Calculated properties

Compound	Space group	Case	Functional	Remark	Computed energy band gap [eV]	observed
B2CSe	I-42d	on the lattice of B2CS	HSE06 hybrid DFT	-	1.51	-
V₃O₄ (vanadium oxide)	I4/mmm	same cell size and shape as Ti₃O₄	HSE06 hybrid DFT	doubtful	0.00	-
InGaNAs	R3m	-2% (0001) biaxial strain	HSE06 hybrid DFT	-	0.00	-
NiO (nickel oxide)	R3̄m	ε = -2.25% along [112̄0], all other strain components zero	HSE06 hybrid DFT	doubtful: the k-points may have missed a band edge, or a crossing of bands	4.61	unstrained NiO (R-3m): band gap = 4.0 eV (powder, O K-edge x-ray emission and absorption)